MAX-phase Nb2GaC, under biaxial strain of +0.75% in the (0001) plane | HSE06 (remark: without LO-TO splitting) | highest-frequency Γ mode without LO–TO splitting: 656 cm^-1
Y3AlN (Pm-3m) | PET-OMAD-S (machine-learned potential) (remark: without LO-TO splitting) | highest-frequency Γ mode without LO–TO splitting: 419 cm^-1
Hg5ZnSe2Te4 (P3m1), on the lattice of Cd5ZnSe2Te4 | r²SCAN (remark: without LO-TO splitting) | highest-frequency Γ mode without LO–TO splitting: 184 cm^-1
A15 Cr3Pt | optB86b-vdW (remark: without LO-TO splitting) | highest-frequency Γ mode without LO–TO splitting: 251 cm^-1
In2S3 (C2/c) | PBEsol (remark: without LO-TO splitting) | highest-frequency Γ mode without LO–TO splitting: 309 cm^-1 [lab value: In2S3 (tetragonal defect spinel, I41/amd): highest zone-centre phonon 367 cm⁻¹ (Raman scattering)]
BaSWO6 (P3) | SevenNet-0 (machine-learned potential) (remark: doubtful: it relaxed to a cell whose proportions differ from the given one's by over 8%; without LO-TO splitting) | highest-frequency Γ mode without LO–TO splitting: 908 cm^-1
Na2CuAsSe4 (I-42m), lattice parameters set to Na2CuAsS4 values | MACE-MPA-0 (machine-learned potential) (remark: without LO-TO splitting) | highest-frequency Γ mode without LO–TO splitting: 278 cm^-1
Sb3AlN3P (P3m1) | PBEsol (remark: without LO-TO splitting) | highest-frequency Γ mode without LO–TO splitting: 649 cm^-1
Rb2GeF2Cl4 (C2/m) | r²SCAN (remark: without LO-TO splitting) | highest-frequency Γ mode without LO–TO splitting: 596 cm^-1
Cs2SrPbBi2 (P-4m2) | HSE06 (remark: without LO-TO splitting) | highest-frequency Γ mode without LO–TO splitting: 124 cm^-1
Zr2CuGe (P4/mmm) | N12 (remark: without LO-TO splitting) | highest-frequency Γ mode without LO–TO splitting: 259 cm^-1
SrTaNO2 (Ima2) | PBEsol (remark: without LO-TO splitting) | highest-frequency Γ mode without LO–TO splitting: 969 cm^-1
BaCaCdAs2 (Cmc2_1) | PET-MAD-S 1.6 (machine-learned potential) (remark: without LO-TO splitting) | highest-frequency Γ mode without LO–TO splitting: 237 cm^-1
CuGa7 (Fm-3m), lattice parameters set to AgGa7 values | HSE12 (remark: without LO-TO splitting) | highest-frequency Γ mode without LO–TO splitting: 162 cm^-1
Ru2Si (Fm-3m), 4 GPa | LDA (remark: without LO-TO splitting) | highest-frequency Γ mode without LO–TO splitting: 424 cm^-1
GeHfO4 (Cmmm) | r²SCAN (remark: without LO-TO splitting) | highest-frequency Γ mode without LO–TO splitting: 820 cm^-1
R-Nb2O5 (C2/m), -3% uniaxial strain along [001], other dimensions held | r²SCAN (remark: without LO-TO splitting) | highest-frequency Γ mode without LO–TO splitting: 839 cm^-1 [lab value: unstrained Nb2O5 (N, C2/m): highest zone-centre phonon 995 cm⁻¹ (298 K)]
CaSnAs2 (I-42d) | PBEsol (remark: without LO-TO splitting) | highest-frequency Γ mode without LO–TO splitting: 240 cm^-1
MgAl2Se4 (I-42m), +3% equibiaxial strain in (001), other strain components zero | PBEsol (remark: without LO-TO splitting) | highest-frequency Γ mode without LO–TO splitting: 390 cm^-1
Sc2SbBi (P6_3/mmc), under biaxial strain of +1.5% in the (0001) plane | r²SCAN (remark: without LO-TO splitting) | highest-frequency Γ mode without LO–TO splitting: 251 cm^-1
NaCl-type GaN, under uniaxial strain of +2% in the [001] direction | r²SCAN (remark: without LO-TO splitting) | highest-frequency Γ mode without LO–TO splitting: 299 cm^-1 [lab value: unstrained GaN (F-43m): highest zone-centre phonon 552 cm⁻¹]
3C-AlN, 6 GPa | PBEsol (remark: without LO-TO splitting) | highest-frequency Γ mode without LO–TO splitting: 679 cm^-1 [lab value: AlN (F-43m): highest zone-centre phonon 646 cm⁻¹ (film, infrared spectroscopic ellipsometry)]
antifluorite Li2O, under biaxial strain of +0.8% in the (110) plane | AM05 (remark: without LO-TO splitting) | highest-frequency Γ mode without LO–TO splitting: 524 cm^-1 [lab value: unstrained Li2O (antifluorite, Fm-3m): highest zone-centre phonon 520 cm⁻¹ (powder, Raman spectroscopy)]
CuAu2AgIn (P3m1) | PBEsol (remark: without LO-TO splitting) | highest-frequency Γ mode without LO–TO splitting: 191 cm^-1